How well do first-principles methods describe La2MoO6 (I41/acd)?

Band gap: calculated: r2SCAN+rVV10 2.96 eV; r2SCAN+U 3.08 eV; r2SCANh 3.90 eV; DD-r2SCANH with spin-orbit coupling 4.84 eV; HSE06 4.00 eV; GW (G0W0@r2SCAN) 4.77 eV; r2SCAN 3.05 eV | expt.: 3.65 eV (optical gap, at an unstated temperature, by reflection spectroscopy, on a powder)